Computed values

Ru4Si3Ge in R3, No. 146, ε_[1-100] = +2.4%, uniaxial
functional: DFT-PBEsol
volume: 13 Å^3/atom

Pd3Al intermetallic in Pm-3m, No. 221
functional: DFT-PBEsol
N(E) within ~0.2 eV of EF: 0.798 states/eV per atom
⟨vF⟩: 3.583 10⁵ m/s
polycrystalline shear modulus in the Voigt-Reuss-Hill approximation: 63.68 GPa
E_VRH: 172.0 GPa
c11: 237.1 GPa
c12: 168.7 GPa

Bi2Se2Te in Pm, No. 6
functional: r2SCAN+D3(BJ)
volume: 31 Å^3/atom
expt.: Bi2Se2Te (R-3m): volume 29.43 Å³/atom (diffraction)

GeH3BCl5PSi in P2_1/m, No. 11, at a pressure of 1 GPa
functional: r2SCAN+rVV10
calculated E_gap: 3.1 eV

PtAu2AgIn2 intermetallic in R3m, No. 160
functional: SevenNet-0 (machine-learned potential)
volume: 22 Å^3/atom

SbGaF6 in R-3, No. 148
functional: DFT-PBEsol
c44: 36.41 GPa
Hill-averaged Poisson ratio: 0.052
speed of sound (longitudinal, polycrystalline): 3.167 km/s
transverse wave speed cT in a polycrystalline solid: 2.177 km/s
θD from the mean sound velocity: 288.3 K

C10H8BrN3O2 in P2_1/m, No. 11, +2% biaxial strain in (001), no Poisson relaxation
functional: rVV10
E_strain: 0.913 meV/atom
mean in-plane normal stress in the tension-positive convention: 0.613 GPa

δ-tantalum nitride
functional: DFT (r2SCAN)
N(E) within ~0.2 eV of EF: 0.407 states/eV per atom

beta-silver aluminate, +1.5% axial strain along [010] at fixed cross-section
functional: MS2
calculated E_gap: 0.8 eV
expt.: unstrained AgAlO2 (Pna21): band gap 2.8 eV (powder)

Cd2PtO4 in Cmmm
functional: DFT (r2SCAN)
lowest q = 0 optical phonon frequency ν_opt (minus sign if imaginary): 71.50 1/cm

Sn3Ge2SiN8 in R3m, No. 160, ε_[1-100] = +1%, uniaxial
functional: GLLB-SC
calculated direct band gap: 1.754 eV

AgGaTe2 in I-42d, +1.5% biaxial strain in the (001) plane
functional: DFT-PBEsol
volume: 30 Å^3/atom
expt.: unstrained AgGaTe2 (I-42d): volume 29.51 Å³/atom (diffraction)

In3As2Sb in P-3m1, No. 164, ε_[0001] = +1.2%, uniaxial
functional: hybrid DFT (HSE06)
calculated E_gap: 0.0 eV

magnesium mercury zinc sulfide (Mg2HgZn2S5) in I-4m2, No. 119
functional: HSEsol
calculated E_gap: 2.4 eV

C14H24Ge2 in C2/m, No. 12
functional: r2SCAN+D3(BJ)-ATM+SOC
remark: doubtful
hole effective mass (harmonic mean over directions): 2.717 mₑ

strontium nickel manganese germanide (SrNiMnGe2) in I-4m2, No. 119
functional: vdW-DF
net magnetic moment μ: 0.6 μB per atom